DFT results

Be1 Cd1 Se2 (space group I-42d), (110) surface plane, 8.0 Å thin film by HSE → calculated smallest direct gap 3.165 eV
MgSeO4 (space group I-4), (100) surface, 8.1 Å film by N12-SX → calculated smallest direct gap 6.007 eV
YClBr2 (space group C2/m), sheet, 3 layers by r²SCAN+D3(BJ) → calculated smallest direct gap 4.449 eV
LiH2N (space group C2/c), sheet, 2 layers by GLLB-SC → calculated smallest direct gap 5.999 eV
Mg1 Se2 Te1 Zn2 (space group Imm2), (100) surface plane, 6.2 Å thin film by HISS → calculated smallest direct gap 3.409 eV
O4 Sc1 Ta1 (space group Pmn21), (100) surface plane, 3.9 Å thin film by HSE → calculated smallest direct gap 6.361 eV
Mo1 S10 Ta2 W2 (space group Cm), two-dimensional crystal, 1L by r²SCAN+D3(BJ) → calculated smallest direct gap 0.421 eV
N3 W1 Y1 (space group Ama2), (010) surface plane, 21.7 Å thin film by HSE12 → calculated smallest direct gap 3.022 eV
CsBH4 (space group F-43m), (001) surface, 10.8 Å film by HISS → calculated smallest direct gap 7.229 eV
Cd1 Pb3 Se1 Te3 (space group Amm2) by HSE → calculated smallest direct gap 1.127 eV
Br4 Ca1 Li2 (space group C2/m), (110) surface plane, 12.1 Å thin film by HSE → calculated smallest direct gap 5.646 eV
NaCl-type SrS, (001) surface plane, 17.9 Å thin film by r²SCAN → calculated smallest direct gap 2.898 eV [experimental value: bulk SrS (NaCl type, Fm-3m): smallest direct gap 4.83 eV (single crystal, 2 K, direct gap at X point)]
Se1 Sr6 Te5 (space group C2/m), (010) surface plane, 20.8 Å thin film by HSE12s → calculated smallest direct gap 2.158 eV
As2 Ga3 In1 N2 (space group P3m1), (11-20) surface plane, 7.2 Å thin film by HSE03 → calculated smallest direct gap 1.041 eV
β-SrHN, (010) surface plane, 9.7 Å thin film by HSEsol → calculated smallest direct gap 1.897 eV
orthorhombic CaGeO3 perovskite, (100) surface plane, 5.3 Å thin film by r²SCAN+rVV10 → calculated smallest direct gap 3.036 eV
Al2 As1 In2 Sb3 (space group P1), (010) surface plane, 11.0 Å thin film by GGA-PBEsol → calculated smallest direct gap 0.831 eV
SnZnSeTe (space group P63mc) by DFT-LDA → calculated smallest direct gap 0.478 eV
Cd2ZnSe3 (space group P3m1), (11-20) surface, 4.2 Å film by HSE → calculated smallest direct gap 2.928 eV [experimental value: bulk Cd2ZnSe3 (alloy, P63mc): band gap 1.99 eV (295 K, photoluminescence)]
Cd1 Cs1 Li1 Te2 (space group I-4m2), (100) surface plane, 6.9 Å thin film by HSE → calculated smallest direct gap 2.075 eV
Ba2 Cl2 P1 Tl1 (space group P-6m2), (11-20) surface plane, 6.7 Å thin film by PBE0@PBE → calculated smallest direct gap 1.508 eV
Ba1 Bi1 H1 Mg1 (space group P3m1) by SCAN → calculated smallest direct gap 1.870 eV
Lu1 O3 Y1 (space group R3c) by HSE → calculated smallest direct gap 6.058 eV
Ca1 O6 V2 (space group C2/c), (001) surface plane, 5.6 Å thin film by HISS → calculated smallest direct gap 5.275 eV
Cs1 P1 S1 Se2 (space group Immm) by HISS → calculated smallest direct gap 2.820 eV
PBr5 (space group Pbcm) by MS0 → calculated smallest direct gap 2.433 eV
Ga1 N4 P1 Zn2 (space group I-4) by HSEsol → calculated smallest direct gap 4.373 eV, hole mass (harmonic mean over directions) 0.978 m_e
Cu1 Ir1 S2 (space group R-3m) by HSE12s → calculated smallest direct gap 2.554 eV
Cd4 Hg1 S4 Se1 (space group Cm), (010) surface plane, 6.2 Å thin film by HISS → calculated smallest direct gap 2.783 eV
Ca2 O8 Zr3 (space group C2/m), (100) surface plane, 15.7 Å thin film by HSE → calculated smallest direct gap 4.794 eV
Ag1 B1 S2 (space group C2/c), (001) surface plane, 11.6 Å thin film by LAK → calculated smallest direct gap 2.370 eV
BaGaSnSb3 (space group P21/m), (010) surface, 4.5 Å film by HSE → calculated smallest direct gap 1.088 eV